orthorhombic Ca₂SeSO₆ in Pmn2₁ was studied in PBE, where its lattice constant a equals 8.450 Å, its b-axis length equals 6.655 Å, its lattice parameter c equals 5.206 Å, its ρ equals 3.258 g/cc, its average nearest-neighbor distance ⟨d_NN⟩ equals 1.782 Å and its shortest Se–neighbor distance in the first coordination shell equals 1.722 Å.
tetragonal strontium hafnate ((001)-plane biaxial strain: -1.5%) was studied in PBEsol, where its lattice constant a equals 5.629 Å, its lattice parameter c equals 8.335 Å, its ρ equals 7.902 g/cc, its average nearest-neighbor distance ⟨d_NN⟩ equals 2.160 Å, its shortest Sr–neighbor distance in the first coordination shell equals 2.562 Å and its largest Sr–ligand distance in the first coordination shell equals 2.814 Å. As measured, unstrained SrHfO3 (perovskite) has a density of 7.74 g/cm³ (from unit-cell volume).
Within r2SCAN, SnPbCd2Zn4Te8 in Pm is found to have a lattice constant a of 8.857 Å, a b-axis length of 4.444 Å, a lattice parameter c of 13.44 Å, a ρ of 5.816 g/cc, an average nearest-neighbor distance ⟨d_NN⟩ of 2.721 Å and a ∠(a, c) of the conventional cell of 98.38 deg.
Within PBE+D3(BJ), trigonal NbWS₂Se₂ in P3m1 is found to have a lattice constant a of 3.287 Å, a lattice parameter c of 12.34 Å, a ρ of 7.174 g/cc, an average nearest-neighbor distance ⟨d_NN⟩ of 2.478 Å, a shortest S–neighbor distance in the first coordination shell of 2.425 Å and a largest S–ligand distance in the first coordination shell of 2.445 Å.
Within PBE, monoclinic LiKH₂Te₂ in Pm (uniaxially strained by +1.6% along [001]) is found to have a lattice constant a of 4.797 Å, a b-axis length of 5.197 Å, a lattice parameter c of 7.286 Å, a ρ of 2.875 g/cc, an average nearest-neighbor distance ⟨d_NN⟩ of 2.031 Å and a shortest Li–neighbor distance in the first coordination shell of 2.344 Å.
Within PBE+D3(BJ), 1T-titanium ditelluride is found to have a lattice constant a of 3.699 Å, a lattice parameter c of 6.379 Å, a ρ of 6.660 g/cc, an average nearest-neighbor distance ⟨d_NN⟩ of 2.748 Å, a shortest Te–neighbor distance in the first coordination shell of 2.748 Å and a largest Te–ligand distance in the first coordination shell of 2.748 Å. As measured, TiTe2 (P-3m1) has a = 3.764 Å (CdI2 type, X-ray diffraction) and a density of 6.34 g/cm³ (hexagonal).
Co2PI in P-6m2 (at 10 GPa) was studied in PBE, where its lattice constant a equals 3.307 Å, its lattice parameter c equals 6.224 Å, its ρ equals 7.769 g/cc, its average nearest-neighbor distance ⟨d_NN⟩ equals 2.362 Å, its shortest P–neighbor distance in the first coordination shell equals 2.242 Å and its largest P–ligand distance in the first coordination shell equals 2.242 Å.
Zr5HfCN5 in P3m1 (+1.5% uniaxial strain along [1-100]) was studied in PBEsol, where its lattice constant a equals 3.265 Å, its lattice parameter c equals 15.71 Å, its ρ equals 8.282 g/cc, its average nearest-neighbor distance ⟨d_NN⟩ equals 2.276 Å, its shortest Hf–neighbor distance in the first coordination shell equals 2.263 Å and its largest Hf–ligand distance in the first coordination shell equals 2.309 Å.
Within PBE, T′-La2CuO4 in I4/mmm (at 2 GPa) is found to have a lattice constant a of 4.003 Å, a lattice parameter c of 12.59 Å, a ρ of 6.670 g/cc and an average nearest-neighbor distance ⟨d_NN⟩ of 2.214 Å. In the lab, La2CuO4 (Cmce) at ambient pressure shows a density of 7.03 g/cm³ (single crystal, annealed in N2). In the lab, La2CuO4 (K2NiF4 type, I4/mmm) at ambient pressure shows a = 3.77, c = 13.25 Å.
Within PBEsol, trigonal Pb₃S₂Se in P-3m1 is found to have a lattice constant a of 4.221 Å, a lattice parameter c of 10.34 Å, a ρ of 7.962 g/cc and an average nearest-neighbor distance ⟨d_NN⟩ of 2.971 Å.
monoclinic HfTiTa₂Si₈ (hafnium titanium tantalum silicide) in Pm ((001)-plane biaxial strain: -1.2%) was studied in r2SCAN, where its lattice constant a equals 7.050 Å, its b-axis length equals 3.542 Å, its lattice parameter c equals 7.332 Å, its ρ equals 7.595 g/cc, its average nearest-neighbor distance ⟨d_NN⟩ equals 2.494 Å and its shortest Ti–neighbor distance in the first coordination shell equals 2.550 Å.
Within r2SCAN, InGa4AlSb6 in Cm is found to have a lattice constant a of 14.57 Å, a b-axis length of 4.402 Å, a lattice parameter c of 12.41 Å, a ρ of 5.311 g/cc, an average nearest-neighbor distance ⟨d_NN⟩ of 2.669 Å and a ∠(a, c) of the conventional cell of 115.2 deg.
rhombohedral PbSi₉ (lead silicide) in R3m (at p = 2 GPa) was studied in PBE, where its lattice constant a equals 3.917 Å, its lattice parameter c equals 48.64 Å, its ρ equals 3.546 g/cc, its average nearest-neighbor distance ⟨d_NN⟩ equals 2.373 Å, its shortest Si–neighbor distance in the first coordination shell equals 2.328 Å and its largest Si–ligand distance in the first coordination shell equals 2.658 Å.
Within PBE, tetragonal Cu₂GaAlSe₄ (copper gallium aluminum selenide) in I-4 is found to have a lattice constant a of 5.666 Å, a lattice parameter c of 11.21 Å, a ρ of 4.981 g/cc, an average nearest-neighbor distance ⟨d_NN⟩ of 2.439 Å, a shortest Se–neighbor distance in the first coordination shell of 2.434 Å and a largest Se–ligand distance in the first coordination shell of 2.468 Å.
Within r2SCAN, NaCdSb in Pnma (-2.4% biaxial strain in the (100) plane) is found to have a lattice constant a of 8.122 Å, a b-axis length of 4.630 Å, a lattice parameter c of 8.319 Å, a ρ of 5.460 g/cc, an average nearest-neighbor distance ⟨d_NN⟩ of 2.954 Å and a shortest Cd–neighbor distance in the first coordination shell of 2.841 Å.
tetragonal RuWO₅ (ruthenium tungsten oxide) in I4mm was studied in PBEsol, where its lattice constant a equals 5.212 Å, its lattice parameter c equals 8.653 Å, its ρ equals 5.156 g/cc and its average nearest-neighbor distance ⟨d_NN⟩ equals 1.846 Å.
Within PBEsol, monoclinic AlGa₃P₃As in Cm (uniaxially strained by +3% along [010]) is found to have a lattice constant a of 12.86 Å, a b-axis length of 4.007 Å, a lattice parameter c of 6.671 Å, a ρ of 3.972 g/cc, an average nearest-neighbor distance ⟨d_NN⟩ of 2.369 Å and a shortest Ga–neighbor distance in the first coordination shell of 2.349 Å.
hexagonal sodium disulfide in P6₃/mmc (at p = 6 GPa) was studied in r2SCAN, where its lattice constant a equals 4.257 Å, its lattice parameter c equals 9.578 Å, its ρ equals 2.433 g/cc, its average nearest-neighbor distance ⟨d_NN⟩ equals 2.436 Å and its shortest interatomic distance involving Na equals 2.680 Å. Experimentally, NaS (α, Na2O2 type, P-62m) at ambient pressure has a density of 2.01 g/cm³.
ScInGa2O6 in P-3m1 was studied in PBEsol, where its lattice constant a equals 3.311 Å, its lattice parameter c equals 11.88 Å, its ρ equals 5.816 g/cc, its average nearest-neighbor distance ⟨d_NN⟩ equals 1.980 Å, its shortest O–neighbor distance in the first coordination shell equals 1.912 Å and its largest O–ligand distance in the first coordination shell equals 2.188 Å.
monoclinic SnCSi₂O₈ in C2 ((001)-plane biaxial strain: -2.25%) was studied in PBE, where its lattice constant a equals 6.421 Å, its b-axis length equals 6.381 Å, its lattice parameter c equals 7.222 Å, its ρ equals 3.534 g/cc, its average nearest-neighbor distance ⟨d_NN⟩ equals 1.566 Å and its shortest Si–neighbor distance in the first coordination shell equals 1.634 Å.
orthorhombic CoNiSi₂ (cobalt nickel silicide) in Pmn2₁ ((001)-plane biaxial strain: -1%) was studied in PBEsol, where its lattice constant a equals 3.091 Å, its b-axis length equals 5.128 Å, its lattice parameter c equals 5.784 Å, its ρ equals 6.295 g/cc, its average nearest-neighbor distance ⟨d_NN⟩ equals 2.248 Å and its shortest Co–neighbor distance in the first coordination shell equals 2.262 Å.
orthorhombic SiGe in Pmma was studied in PBEsol, where its lattice constant a equals 3.921 Å, its b-axis length equals 3.919 Å, its lattice parameter c equals 11.09 Å, its ρ equals 3.926 g/cc and its average nearest-neighbor distance ⟨d_NN⟩ equals 2.392 Å.
Within LDA, monoclinic iron arsenic sulfide in P2₁/c ((100)-plane biaxial strain: -1%) is found to have a lattice constant a of 5.641 Å, a b-axis length of 5.504 Å, a lattice parameter c of 5.597 Å, a ρ of 6.713 g/cc, an average nearest-neighbor distance ⟨d_NN⟩ of 2.201 Å and a shortest As–neighbor distance in the first coordination shell of 2.313 Å. In the lab, FeAsS (P21/c) shows a = 5.761, b = 5.684, c = 5.767 Å (single crystal, 298 K, single-crystal X-ray diffraction, on the paper's own axes). In the lab, unstrained FeAsS (arsenopyrite, P21/c) shows a density of 6.162 g/cm³ (X-ray density).
Within PBE, orthorhombic Y-Hf-Ta compound YHf₂Ta in Pmm2 ((001)-plane biaxial strain: -1.6%) is found to have a lattice constant a of 3.115 Å, a b-axis length of 4.974 Å, a lattice parameter c of 5.855 Å, a ρ of 11.47 g/cc, an average nearest-neighbor distance ⟨d_NN⟩ of 3.034 Å and a shortest Y–neighbor distance in the first coordination shell of 3.115 Å.